Computed values

ZnPH (Pmn21, No. 31) was studied in r2SCAN, where its calculated density equals 3.02 g/cm3 and its decomposition energy (negative if stable) equals 64 meV/atom.

Within PBE, TiW2SiB4 (Pmmm) is found to have a calculated electronic band gap of 0.0 eV.

Within r2SCAN+rVV10, GdOI (P4/nmm, No. 129) is found to have a V/N of 24 Å3/atom.

Mo2LiO4 (P21, No. 4) was studied in r2SCAN+U, where its calculated density equals 5.39 g/cm3 and its decomposition energy (negative if stable) equals 19 meV/atom.

LaPuOF5 (P-6m2) was studied in r2SCAN, where its calculated density equals 8.05 g/cm3 and its energy of cohesion equals 5.86 eV per atom.

Within PBEsol, CsW2O6 (Fd-3m) is found to have a largest site-resolved magnetic moment of 0.20 μB, a magnetization of 0.08 T, a spin polarization ratio at the Fermi energy (absolute value) of 91 % and an energy change from FM to the most stable non-FM ordering of 20 meV per magnetic atom.

Tc2MnCaO6 (Pmn21, No. 31) was studied in r2SCAN+U, where its calculated electronic band gap equals 1.3 eV.

CsSnSb (P63mc) was studied in HSE06, where its calculated electronic band gap equals 0.6 eV.

Within PBE, Be2BO3F (R-3c, No. 167) is found to have a net spin moment of 0.0 μB/atom.

Within PBE, Pt2MnN (I4/mmm, No. 139) is found to have a calculated electronic band gap of 0.0 eV.

Within r2SCAN, boron nitride (P63/mmc, No. 194) is found to have a calculated density of 2.21 g/cm3, a decomposition energy (negative if stable) of -1242 meV/atom and an energy of cohesion of 6.87 eV per atom. Experimentally, BN (P63/mmc) has a density of 2.28 g/cm³ (hexagonal, theoretical (X-ray) density) and a cohesive energy of 6.6 eV per atom (hexagonal).

TlMn3O6 (C2/m) was studied in HSE06, where its calculated electronic band gap equals 1.9 eV.

Within PBEsol, ZnEu2Na2O5 (P3m1, No. 156) is found to have an energy to promote an f electron to empty band states (Hubbard-I limit) of 7.4 eV.

Within r2SCAN, IrAlBiO6 (P312, No. 149) is found to have a net spin moment of 0.0 μB/atom.

Cr2Cs3Br9 (R3m, No. 160) was studied in PBE, where its net spin moment equals 0.0 μB/atom.

Within LDA against the same mixture, TlHgCa3 (Pmc21, No. 26) (compare: mixture) is found to have a LDA decomposition energy (compound minus competing-phase mixture) of 33 meV/atom.

Within r2SCAN, W2Ta2HfC5 (P3m1, No. 156) is found to have a net spin moment of 0.0 μB/atom.

WSi2 (Cmcm) was studied in PBE, where its V/N equals 15 Å3/atom. Experimentally, WSi2 (I4/mmm) has a volume of 13.48 Å³/atom (diffraction).

PaCs2F7 (Cmme, No. 67) was studied in r2SCAN+rVV10, where its formation energy per atom equals -3.8 eV per atom.

IrRh3Eu2As4 (P-4m2, No. 115) was studied in r2SCAN, where its largest site-resolved magnetic moment equals 6.88 μB, its magnetization equals 0.00 T, its spin polarization ratio at the Fermi energy (absolute value) equals 0.0 % and its energy change from FM to the most stable non-FM ordering equals -27.2 meV per magnetic atom.

Pa2CoO6 (Pbcn, No. 60) was studied in r2SCAN+U, where its net spin moment equals 0.0 μB/atom.

Within r2SCAN+U+rVV10, WSF4 (I4mm, No. 107) is found to have a formation energy per atom of -2.2 eV per atom.

ZnCa2N2 (I4/mmm, No. 139) was studied in r2SCANh, where its net spin moment equals 0.0 μB/atom.

CdYbGe (P-62m, No. 189) was studied in r2SCAN, where its shear modulus of elasticity equals 40.6 GPa and its elastic modulus equals 100 GPa.